[GGA-PBE] ordered ZnSe0.5Te0.5 in P3m1, trigonal, neutral zinc vacancy defect (site 5 of 6), 36-atom host supercell: average displacement of first-nearest-neighbor atoms away from the defect site = -0.195 Å, maximum host-atom displacement = 0.212 Å
[r²SCAN+rVV10] TiMoN2 in P-6m2, hexagonal, (11-20) surface, 7.2 Å thick film (remark: doubtful: it includes the strain energy of another functional's geometry): E_surf = 3.19 J/m^2
[GGA-PBE] Cd6SeS2Te3 in P31m, trigonal: Debye temperature (elastic) = 172.1 K
[SevenNet-l3i5 (machine-learned potential)] GaAlTeO6 in P-421m: Voigt–Reuss–Hill shear modulus = 107.6 GPa, Hill-averaged Young's modulus = 270.1 GPa, elastic stiffness coefficient c11 = 248.9 GPa, elastic stiffness coefficient c12 = 136.2 GPa, elastic stiffness coefficient c13 = 126.7 GPa, elastic stiffness coefficient c33 = 404.0 GPa
[r²SCAN] ThAgPO in P4/nmm, tetragonal, (100) surface, 9.9 Å thick film: E_vac − E_VBM = 3.21 eV
[HSE06@PBE] In2Al5PAs6 in P1, triclinic, neutral antisite phosphorus on the aluminum sublattice (site 1 of 5), 28-atom host supercell: calculated E_LUMO − E_HOMO = 0.487 eV
[revPBE] SrAu5 in P6/mmm, hexagonal (remark: doubtful: it includes the strain energy of another functional's geometry): formation energy from the elements = -0.45 eV atom⁻¹
[r²SCAN] potassium zirconate (K2ZrO3) in Pnma, orthorhombic, potassium-site rubidium, sublattice concentration 1/8: calculated width of the largest electronic gap close to E_F = 4.341 eV, calculated E_LUMO − E_HOMO = 4.341 eV
[GGA-PBEsol] In3Ga2P4As in Imm2, orthorhombic: direction-averaged hole mass m_h (harmonic mean) = 0.119 m0, Voigt–Reuss–Hill shear modulus = 37.01 GPa, Hill-averaged Young's modulus = 94.41 GPa, ν_H = 0.276, H_V (empirical estimate) = 5.588 GPa
[GGA-PBEsol] Hf2CN in P-3m1, trigonal: average volume per atom = 11.9 Å³/atom
[r²SCAN] indium nitride (InN) in F-43m, cubic: average volume per atom = 15.7 Å³/atom [experimental value: InN (P63mc): volume = 15.39 Å³/atom (diffraction)]
[r²SCAN] Ga2AlPAs2 in Cm, monoclinic, (010) surface, 7.9 Å thick film: electron affinity (EA) = 4.05 eV